First-principles data

- W2Nb2Si3Ge [Pmm2]: PET-OMAD-S (machine-learned potential) bulk modulus B 183 GPa
- Al2GaAs3 [P3m1], +1.6% [1-100] uniaxial strain, lateral dimensions fixed: MS2 calculated band-gap energy 1.40 eV
- beta-quartz silica, -1% strain applied along the [0001] axis: DFT (PBEsol) (remark: doubtful) hole effective mass (harmonic mean over directions) 3.070 mₑ
- ordered Ta0.2Nb0.8N [P-6m2]: DFT (PBEsol) D(E) averaged from about 0.2 eV below to about 0.2 eV above EF 0.100 states/eV per atom
- Cs2PbSnBr6 [Fm-3m], +0.8% uniaxial strain along [001]: HSE06@PBE calculated Eg (direct) 1.487 eV
- zinc-blende SiGe [F-43m]: revPBE ΔE (vs. P3m1 phase) -4.43 meV/atom
- AgRu3Nb2 [R-3m]: MS2 (remark: doubtful: it includes the strain energy of another functional's geometry) ΔHf 0.26 eV per atom
- strontium stannate [Imma]: DFT (PBE) calculated band-gap energy 1.91 eV [expt.: SrSnO3 (Pnma): band gap 3.93 eV]
- Cd2ZnTe3 [Imm2]: DFT (LDA) cell volume per atom 31.3 Å3/atom
- TiSiC2 [P3m1]: r2SCAN+rVV10 ΔHf -0.24 eV per atom
- CuRu [P-6m2]: DFT (PBEsol) cell volume per atom 12.7 Å3/atom
- V2NbTa2C5 [Imm2]: PET-OMAD-S (machine-learned potential) bulk modulus B 291 GPa
- ordered BaZr0.5Ti0.5O3 [P4/mmm], -0.8% (110) biaxial strain: DFT (PBE) lattice constant a 5.823 Å, c-axis length 4.126 Å, crystallographic density Dx 6.051 g/cm³, nearest-neighbor distance averaged over all atoms 2.196 Å, shortest Zr–neighbor distance in the first coordination shell 2.063 Å, longest Zr bond length in the first coordination shell 2.133 Å
- 2H-ScCuO2 [P63/mmc], +1.6% biaxial strain in the (0001) plane: DFT (PBE) E_strain 4.058 meV/atom, direction-averaged in-plane stress σip (positive for tension) 3.279 GPa
- ordered Sn0.5Ge0.5Se0.5Te0.5 [R3m]: rVV10 ΔHf -0.29 eV per atom
- WNbSe4 [Cm]: RPBE (remark: doubtful: it includes the strain energy of another functional's geometry) ΔHf -0.60 eV per atom
- PbZn5 [R32]: revPBE cell volume per atom 19.6 Å3/atom
- gallium nitride, +3% (11-20) biaxial strain: DFT (PBEsol) lowest zone-centre optic mode frequency (negative when imaginary) 150.8 cm⁻¹
- PbAlBa [P-6m2]: DFT (PBEsol) ΔHf -0.34 eV per atom
- SnHfZn2O6 [R3], +0.8% (10-10) biaxial strain: DFT (PBE) c-axis length 14.52 Å, crystallographic density Dx 7.243 g/cm³, nearest-neighbor distance averaged over all atoms 1.994 Å, shortest Hf–neighbor distance in the first coordination shell 2.062 Å, longest Hf bond length in the first coordination shell 2.163 Å, strain perpendicular to the (10-10) plane -0.335 %
- W3Re [P4/mmm]: rSCAN ΔHf 0.02 eV per atom
- Nb2HfPb3O9 [P4/mmm], external pressure of 10 GPa: DFT (PBE) cell volume per atom 13.2 Å3/atom
- demicheleite-(Cl) (BiSCl) [Pnma], -4.5% uniaxial strain along [010]: DFT (LDA) cell volume per atom 23.4 Å3/atom [expt.: unstrained BiSCl (Pnma): volume 25.79 Å³/atom (diffraction)]
- FeNaCs2F6 [Fm-3m]: DFT (LDA) polycrystalline Poisson's ratio ν (Hill average) 0.287, vL (polycrystal) 4.238 km s⁻¹, vt (polycrystal) 2.315 km s⁻¹, ΘD (elastic) 309.9 K
- InMo4Se8 [F-43m]: DFT (PBEsol) cell volume per atom 20.7 Å3/atom
- Bi6TeSe5 [P3m1], +2% (0001) biaxial strain: PBE+D3(BJ) E_strain 5.346 meV/atom, direction-averaged in-plane stress σip (positive for tension) 1.421 GPa
- O3-sodium chromite [R-3m], -3% [1-100] uniaxial strain, lateral dimensions fixed: DFT (PBEsol) (remark: not the ground state) max. atomic spin moment ms 2.813 μ_B, E_strain 9.435 meV/atom, uniaxial tensile stress (negative in compression) -9.800 GPa
- LiAu3 [I4/mmm]: DFT (PBE) lattice constant a 4.008 Å, c-axis length 8.388 Å, crystallographic density Dx 14.74 g/cm³, nearest-neighbor distance averaged over all atoms 2.834 Å, shortest Au–neighbor distance in the first coordination shell 2.834 Å, longest Au bond length in the first coordination shell 2.900 Å
- SnInAg5Sb [Pmm2], +3% (001) biaxial strain: DFT (PBE) D(E) averaged from about 0.2 eV below to about 0.2 eV above EF 0.282 states/eV per atom
- ordered Ca0.5Ba0.5HfO3 [Amm2]: mBJ calculated band-gap energy 5.20 eV
- ordered Ge0.25Si0.75 [P2/m], +2.4% (001) biaxial strain: DFT (PBEsol) lowest zone-centre optic mode frequency (negative when imaginary) 75.24 cm⁻¹
- gamma-gallium selenide [R3m], +2% (0001) biaxial strain: optB88-vdW (remark: doubtful: the gap is so narrow that the bands may be crossed or inverted) calculated band-gap energy 0.08 eV [expt.: unstrained GaSe (R3m): band gap 2.01 eV (295 K, photoluminescence peak)]